Simulation summary

We ran HSEsol on Zr2N [P-3m1] and found that its DOS within ~0.2 eV of EF is 0.641 states/eV per atom and its mean magnitude of the group velocity on the Fermi surface is 3.345 10⁵ m/s.
We ran SG4 on tetragonal CsRbLi2S2 [P4mm, No. 99] and found that its direction-averaged hole mass mh (harmonic mean) is 1.074 m₀, its G_Hill is 14.82 GPa, its VRH-averaged elastic modulus E is 36.13 GPa, its C11 is 48.86 GPa and its C12 is 10.63 GPa.
We ran DFT-HSE06 on RuAl5 [Pmmm] and found that its computed electronic band gap is 0.00 eV.
In experiments on BeO (wurtzite, P63mc), the band gap is 10.6 eV. When cubic BeO [F-43m, No. 216] is calculated with rSCAN, the computed electronic band gap is 7.80 eV.
When TiP-type ZrAs (external pressure of 5 GPa) is calculated with DFT (LDA), the DOS within ~0.2 eV of EF is 0.279 states/eV per atom.
We ran MACE-MPA-0 (machine-learned potential) on rhombohedral Cd2Hg3S5 [R3m, No. 160] (remark: without LO-TO splitting) and found that its highest phonon wavenumber at q = 0 (without LO–TO splitting) is 268 cm-1.
When tetragonal LiSr2AsO [P4/mmm, No. 123] is calculated with SevenNet-0+D3(BJ) (machine-learned potential), the G_Hill is 31.87 GPa, the VRH-averaged elastic modulus E is 80.60 GPa, the C11 is 119.8 GPa, the C12 is 35.96 GPa, the C13 is 32.55 GPa and the C33 is 81.43 GPa.
We ran DFT-r2SCAN on orthorhombic Hf3NbSn2 [Amm2, No. 38] and found that its crystal density is 11.43 g/cc, its ⟨dNN⟩ is 3.004 Å, its a-axis length is 5.163 Å, its b-axis lattice constant is 5.169 Å, its lattice constant c is 9.427 Å and its mean bond length at the Nb site for 14-fold coordination is 3.218 Å.
We ran DFT (LDA) on In3AlSb4 [P3m1] and found that its mean atomic volume is 32.4 A^3/atom.
When cubic Ti8CN [Fm-3m, No. 225] is calculated with DFT-HSE06, the computed electronic band gap is 0.00 eV.
When rhombohedral InAl4PAs4 [R3m, No. 160] (+0.75% [0001] uniaxial strain) is calculated with DFT-PBEsol (remark: without LO-TO splitting), the highest phonon wavenumber at q = 0 (without LO–TO splitting) is 424 cm-1.
When monoclinic K2YBiS4 [P2/m, No. 10] (+1.5% [100] uniaxial strain) is calculated with DFT-PBEsol (remark: without LO-TO splitting), the highest phonon wavenumber at q = 0 (without LO–TO splitting) is 261 cm-1.